With HSEsol, we obtain for Fe3Al2Si4 in Cmcm a volume of 11.8 Å³/atom. Experiment gives Fe3Al2Si4 (Cmcm) a volume of 12.81 Å³/atom (293 K, diffraction).
Calculations on KInS2 in C2/c with vdW-DF3-opt2 yield a lattice constant a of 11.003 Å, a lattice constant b of 11.003 Å, a lattice constant c of 14.964 Å and a cell angle β of 100.74 degrees.